According to MACE-MPA-0+D3(BJ) (machine-learned potential), AuP2SbSe6 in C2 has an average volume per atom of 25.6 Å³/atom.

According to DFT-LDA, 3R graphite (carbon) (starting from the C2/m structure) has a bulk modulus of 159 GPa. Experimentally, C (diamond, Fd-3m) has a bulk modulus of 443 GPa.

According to DFT (PBEsol), a free-standing 2D crystal of BiSb3Te6 has a CBM depth below vacuum of 4.33 eV.

At the DFT-LDA level, rhombohedral HgMnS2 in R3m (remark: not the ground state) shows an average volume per atom of 22.3 Å³/atom.

At the GFN1-xTB (tight binding) level, Ge2Si5 in Cm (at 3 GPa) shows a calculated VBM–CBM gap of 0.35 eV.

At the DFT (PBE) level, trigonal Ga3PAs2 in P3m1 (P = 2 GPa) shows a dilatation ΔV/V of -2.806 %.

At the DFT (PBE) level, tetragonal Pb2NbSnS6 in P4/mmm shows a calculated VBM–CBM gap of 0.00 eV.

According to SevenNet-0+D3(BJ) (machine-learned potential), HfZrGeSiO8 in I-4 has a Hill shear modulus of 91.86 GPa, a VRH Young's modulus of 242.9 GPa, an elastic stiffness constant C11 of 389.7 GPa, an elastic stiffness constant C12 of 178.3 GPa, an elastic stiffness constant C13 of 146.5 GPa and an elastic stiffness constant C33 of 337.6 GPa.